DFT results

Ti₁₆N₁₇ (space group P-6m2)
functional: r²SCAN
formation energy: -1.83 eV/atom

AuPO4 (space group P4/n)
functional: r2SCAN+D4
formation energy: -1.42 eV/atom

Dy4IrAl (space group F-43m)
functional: r²SCAN
formation energy: -0.62 eV/atom

La₂Zr₂O₅SeS (space group I4mm)
functional: r²SCAN
formation energy: -3.37 eV/atom

HgMo₂Te₄ (space group P-3m1)
functional: HSE06+D3
formation energy: -0.27 eV/atom

wülfingite (zinc hydroxide)
functional: r2SCAN+rVV10
formation energy: -1.30 eV/atom
expt.: formation enthalpy -1.33 eV/atom (298 K)

B₅C₃N₄ (space group R-3m)
functional: r²SCAN
formation energy: -0.85 eV/atom

NaIrO₃ (space group R-3)
functional: r²SCAN
formation energy: -1.18 eV/atom

Co₃IrPd₂ (space group Amm2)
functional: r²SCAN
formation energy: 0.07 eV/atom

PON (space group I212121)
functional: r2SCAN+rVV10
formation energy: -1.32 eV/atom
expt.: PON (alloy, I-42d): formation enthalpy -371.7 kJ/mol (298 K, high-temperature solution calorimetry in sodium molybdate melt)

Mg₂Ga₂Al₄O₁₁ (space group C2/m)
functional: r²SCAN
formation energy: -2.83 eV/atom

Ti9Ta7N24 (space group R-3)
functional: r²SCAN
formation energy: -1.40 eV/atom

Sc2C3 (space group I4/mmm)
functional: r²SCAN
formation energy: -0.48 eV/atom

Ac₃GeS₂ (space group C2/c)
functional: r²SCAN
formation energy: -1.91 eV/atom

Ti3ON3 (space group I-43m)
functional: r²SCAN
formation energy: -2.08 eV/atom

CsTh₂AsP₂ (space group P-3m1)
functional: r2SCAN+rVV10
formation energy: -1.34 eV/atom

Mg₈Ta₃NbN₁₂ (space group P1)
functional: r²SCAN
formation energy: -1.30 eV/atom

La₂AlRhO₆ (space group R-3)
functional: r²SCAN
formation energy: -2.98 eV/atom

Bi8Al2CrSi9O36 (space group P1)
functional: r²SCAN
formation energy: -2.35 eV/atom

24R-silicon carbide
functional: r²SCAN
formation energy: -0.20 eV/atom
expt.: SiC (F-43m): formation enthalpy -73.1 kJ/mol (give or take 0.033, at 298 K)

La6CrO12 (space group R-3)
functional: r²SCAN
formation energy: -3.24 eV/atom

VO (vanadium monoxide) (space group Cmcm)
functional: r2SCAN+U
formation energy: -2.09 eV/atom
expt.: VO (face-centred cubic, Fm-3m): formation enthalpy -431.8 kJ/mol (298 K)

Ti8Sn15TeO48 (space group Cmm2)
functional: HSE
formation energy: -2.11 eV/atom

ScCu (space group Pnma)
functional: r²SCAN
formation energy: -0.24 eV/atom

TmZrGa₄ (space group Imm2)
functional: r²SCAN
formation energy: -0.65 eV/atom

ZrTa₂C₃ (space group Immm)
functional: r2SCAN+rVV10
formation energy: -0.84 eV/atom

MgRh₂Ge₂ (space group P-3m1)
functional: HSE
formation energy: -0.60 eV/atom

Co3Sc2Si3O12 (space group Ia-3d)
functional: r2SCAN+U
formation energy: -2.72 eV/atom

HfTiIn₅ (space group Cmmm)
functional: r²SCAN
formation energy: -0.25 eV/atom

Ga8Al7PbAs15S (space group Cm)
functional: HSE
formation energy: -0.48 eV/atom

Mg₃₈GeO₄₀ (space group P2/m)
functional: HSE
formation energy: -2.75 eV/atom

Li7BiSe2 (space group Immm)
functional: r²SCAN
formation energy: -1.02 eV/atom